In the lab, CuPS3 (P42/mnm) shows a band gap of 2.2 eV (298 K, UV-vis diffuse reflectance). r²SCAN predicts that CuPS3 [C2/m] (C2/m order with 43% unlike pairs) has a calculated VBM–CBM gap of 0.0 eV.